First-principles data

Cu3Au-type Pt3Sn by DFT (PBE) (remark: without LO-TO splitting) => highest phonon wavenumber at q = 0 (without LO–TO splitting) 164 cm^-1
monoclinic CuMnO2, +0.75% [010] uniaxial strain by SevenNet-l3i5 (machine-learned potential) => V/N 12.2 Å3/atom [observed: unstrained CuMnO2 (C2/m): volume = 11.38 Å³/atom (diffraction)]
K2PtH6 in Fm-3m, #225 by WC => calculated minimum vertical band gap 4.091 eV
CoPt2Ni in Cm, -1.5% uniaxial strain along [100], other dimensions held by DFT (PBEsol) => DOS within ~0.2 eV of E_F 1.164 states/eV per atom, average v_F 2.858 10⁵ m/s, near-E_F spin polarization -53.48 %, max. atomic spin moment m_s 1.856 Bohr magnetons, E(ε) − E(0) 4.112 meV atom⁻¹, stress along the uniaxial loading direction (positive for tension) -6.692 GPa
lacunar spinel Mo4GaSe8, -1.2% biaxial strain parallel to (110) by MACE-MPA-0 (machine-learned potential) => E(ε) − E(0) 2.579 meV atom⁻¹, average in-plane normal stress (+ tensile, − compressive) -1.667 GPa
ordered Sn0.25Ge0.75Te in R-3m, #166, +2.4% biaxial strain parallel to (10-10) by PET-OMat-S (machine-learned potential) => V/N 29.2 Å3/atom
HgSO4 in F-43m, #216, P = 4 GPa by TPSS => electron band mass 0.45 m0
TaMo3S8 in Imm2, #44, +1% [010] uniaxial strain by PBE+D3(BJ) => V/N 17.7 Å3/atom
GeO in P4/nmm, #129, P = 1 GPa by rev-vdW-DF2 => V/N 13.9 Å3/atom
RbKS3 in Cmc21, #36 by DFT (PBEsol) => electron band mass 0.60 m0
HfTa3Si4 in Pm by PET-MAD-S 1.6 (machine-learned potential) => E_form -0.59 eV atom⁻¹
In2NAs in P-4m2, #115 by MACE-MPA-0 (machine-learned potential) (remark: without LO-TO splitting) => highest phonon wavenumber at q = 0 (without LO–TO splitting) 384 cm^-1
BaPbZr2O6 in Pmm2, -3% biaxial strain in the (001) plane by MACE-MPA-0 (machine-learned potential) => E(ε) − E(0) 19.32 meV atom⁻¹, average in-plane normal stress (+ tensile, − compressive) -6.051 GPa
wurtzite SiGe in P63mc by GFN1-xTB (tight binding) => polycrystalline longitudinal elastic wave velocity v_l 5.910 km/s, transverse sound velocity v_t of the polycrystalline aggregate 3.235 km/s, Θ_D (elastic) 376.7 K
ScAg2Al in Fm-3m, #225 by revPBE => DOS within ~0.2 eV of E_F 0.406 states/eV per atom, average v_F 5.991 10⁵ m/s
SnGeSeTe, sheet, +1.6% in-plane uniaxial strain perpendicular to the shortest lattice vector by DFT-LDA (remark: doubtful) => CBM depth below vacuum 3.60 eV